First-principles data

[PET-MAD-S 1.6 (machine-learned potential)] tetragonal Br2 Li4 Se2 Sr1 (P4/mmm): minimum optical phonon frequency ω_min at the Γ point (imaginary modes negative) = 30.54 cm-1
[DFT (LDA)] YCd (Pm-3m): ρ = 6.898 g/cm3, mean nearest-neighbour (NN) spacing = 3.157 Å, lattice parameter along the a axis = 3.646 Å, average of the 8 shortest interatomic distances from the Y site = 3.157 Å [experiment: a = 3.719 Å (diffraction)]